First-principles data

Task: estimate the PBEsol result for Li2O [Fm-3m] (+3% uniaxial strain along [001]).
Answer: calculated smallest direct gap 5.124 eV

Task: estimate the HSE06 result for Ca2CdTe2S [Immm].
Answer: calculated smallest direct gap 2.304 eV

Q: What does HSE06 give for the rubidium potassium lithium selenide RbKLi2Se2 [P4mm] (-1.5% biaxial strain in the (110) plane)?
A: The calculated smallest direct gap is 3.499 eV.

Task: estimate the r²SCAN+D4 result for AuPS2 [Cm] (+2.4% uniaxial strain along [001], other dimensions held).
Answer: calculated smallest direct gap 0.875 eV

Q: What does rev-vdW-DF2 give for the hafnium zirconium platinum selenide HfZrPtSe6 [P3m1] (+1% biaxial strain in the (0001) plane) (remark: doubtful: the gap is so narrow that the bands may be crossed or inverted)?
A: The calculated smallest direct gap is 0.756 eV.

Task: estimate the r²SCAN0 result for BGa4InP6 [P3m1].
Answer: calculated smallest direct gap 1.804 eV

In experiments on Mg2SiO4 (forsterite, Pnma), the band gap is 8.7 eV (300 K, normal-incidence specular reflectance).
Task: estimate the MS-B86bl result for Mg2SiO4 (dimagnesium silicate) [I-42d].
Answer: calculated smallest direct gap 5.141 eV

Q: What does CAM-B3LYP give for Cl2F4ScTl [C2/m]?
A: The calculated smallest direct gap is 6.504 eV.

Q: What does HSE06 give for LaTaO4 [Cmc21] (-1.2% biaxial strain in the (010) plane)?
A: The calculated smallest direct gap is 5.120 eV.

Task: estimate the evGW0@r²SCAN result for the magnesium zinc selenide MgZnSe2 [R3m].
Answer: calculated smallest direct gap 3.344 eV

Experiment gives unstrained InSe (layered) a smallest direct gap of 1.42 eV (optical).
Q: What does HSE06+D3 give for InSe (indium(II) selenide) [C2/m] (-1.5% biaxial strain in the (100) plane)?
A: The calculated smallest direct gap is 2.127 eV.

Q: What does r²SCAN0 give for BrIS2Sc2 [Pmm2]?
A: The calculated smallest direct gap is 3.741 eV.

Task: estimate the WC result for Mg4CdZnO6 [P-3m1] (-1.6% uniaxial strain along [0001]).
Answer: calculated smallest direct gap 2.350 eV

Task: estimate the PBEsol result for the potassium cadmium arsenide K4CdAs2 [R-3m].
Answer: calculated smallest direct gap 0.738 eV

When LiVO3 (C2/c) is measured, the band gap is 3.1 eV (powder, 295 K, diffuse reflectance).
Q: What does HSE06 give for LiVO3 (lithium metavanadate) [Cm]?
A: The calculated smallest direct gap is 4.525 eV.

Experiment gives unstrained SnS2 (P-3m1) a smallest direct gap of 2.88 eV (optical measurement).
Task: estimate the r²SCAN+rVV10 result for berndtite (stannic sulfide) [P-3m1] (+0.8% biaxial strain in the (10-10) plane).
Answer: calculated smallest direct gap 2.196 eV

Q: What does PBEsol give for FSeZn [C2] (+2.4% biaxial strain in the (001) plane)?
A: The calculated smallest direct gap is 1.462 eV.

In the lab, CuInS2 (I-42d) shows a band gap of 1.56 eV.
Q: What does B3LYP give for chalcopyrite copper indium disulfide?
A: The calculated smallest direct gap is 1.427 eV.

Task: estimate the WC result for the rubidium sodium lithium telluride Rb2NaLiTe2 [P-4m2].
Answer: calculated smallest direct gap 2.149 eV

In the lab, Si3N4 (cubic spinel, Fd-3m) shows a band gap of 4.8 eV (powder, soft X-ray absorption and emission spectroscopy).
Q: What does LDA give for β-trisilicon tetranitride?
A: The calculated smallest direct gap is 4.391 eV.

Q: What does HSE06 give for Pb2TiSnO6 [P4mm]?
A: The calculated smallest direct gap is 3.336 eV.

Q: What does DD-RSH-CAM give for Br2HK [C2/c] (on the lattice of KHI2)?
A: The calculated smallest direct gap is 7.894 eV.

Task: estimate the evGW0@r²SCAN result for the calcium platinum selenide Ca2PtSe [R-3m].
Answer: calculated smallest direct gap 1.586 eV

Q: What does rev-vdW-DF2 give for KRhSe2 [R3m] (+3% biaxial strain in the (0001) plane, other dimensions held)?
A: The calculated smallest direct gap is 0.765 eV.